When a neutral La vacancy (VLa) in LaPd6In [P4/mmm, No. 123] (32-atom cell, from the pure elements) is calculated with DFT-LDA (remark: doubtful: it includes the strain energy of another functional's geometry), the formation energy is 6.3 eV.
We ran mBEEF on Ag2GeTe3 [Cc, No. 9] (remark: doubtful: the gap is so narrow that the bands may be crossed or inverted) and found that its calculated band gap is 0.1 eV. When Ag2GeTe3 (phase not stated) is measured, the band gap is 0.25 eV (thermal gap, transport).
We ran optB88-vdW on the (100) facet of CaIrCoSi2 [I-4m2, No. 119] (5.9 Å film) (remark: doubtful: it includes the strain energy of another functional's geometry) and found that its surface energy is 2.0 J/m2.
When Mg2NiAg [Fm-3m, No. 225] is calculated with GGA-PBEsol, the lowest optical phonon at the zone centre (negative if imaginary) is 105.6 cm⁻¹.
When a (111) film of PrSn3 (about 8 Å thick) is calculated with DFT-LDA (remark: doubtful), the density of states within about 0.2 eV of the Fermi level is 3.236 states/eV per atom.
We ran HSE06+D3(BJ) on a two-dimensional structure of NbTi2Mo2S10 [Cm, No. 8] (1 layer) and found that its calculated band gap is 0.0 eV.
We ran HSE on FeSn [Cmmm, No. 65] and found that its calculated band gap is 0.0 eV. Experiment gives FeSn (P6/mmm) a band gap of 0 eV (metallic, no gap).
When a Cd-on-Nb substitution (CdNb) in A15 Nb3Te (1 in 24) is calculated with r²SCAN, the substitution energy is 2.6 eV.
When L12 VIr3 is calculated with r²SCAN, the density of states within about 0.4 eV of the Fermi level is 0.589 states/eV per atom.
We ran r²SCAN on a Cu-on-Ni substitution (CuNi) in NiSnO3 [R3c, No. 161] (1 in 8) and found that its net spin moment of the cell is 1 μB and its largest spin moment on one atom is 1.624 μB.
We ran r2SCAN+SOC on the (110) facet of TiRuRhZn [P4mm, No. 99] (6.5 Å film) and found that its density of states within about 0.2 eV of the Fermi level is 0.686 states/eV per atom.
When the (010) facet of Ag3AuS2 [Ibam, No. 72] (6.3 Å film) is calculated with HSE, the surface energy is 0.2 J/m2.